DFT results

At the HSE level, orthorhombic CuGaTeSe [I212121, No. 24] shows a calculated minimum direct band gap of 1.18 eV. Experiment gives CuGaTeSe (I-42d) a band gap of 1.4 eV (film, optical transmittance and reflectance).
At the r²SCAN level, tetragonal FeCrTeO6 [P-421m, No. 113] shows a ΔE_f of -1.66 eV atom⁻¹.
At the HSE06+D3, of the electrons alone, at long wavelengths level, cubic Sc3Ga5O12 [Ia-3d, No. 230] shows a double refraction of 0.000 and an index of refraction of 1.974.
According to Boltzmann equation in r²SCAN, tetragonal Cu2InAlS4 [I-4, No. 82] has an off-diagonal fraction κ_OD/κ_L at 300 K (BTE, r2SCAN) of 2.05 %, a lattice thermal conductivity anisotropy ratio κ_max/κ_min at 300 K (BTE, r2SCAN) of 1.10, a lowest directional κ_L at 300 K (r2SCAN) of 5.88 W m⁻¹ K⁻¹, a mean fractional phonon linewidth at T = 300 K from r²SCAN Boltzmann transport calculations of 3.58 % and an isotropic average of the lattice thermal conductivity tensor at 300 K (Boltzmann transport, r2SCAN meta-GGA) of 6.29 W m⁻¹ K⁻¹.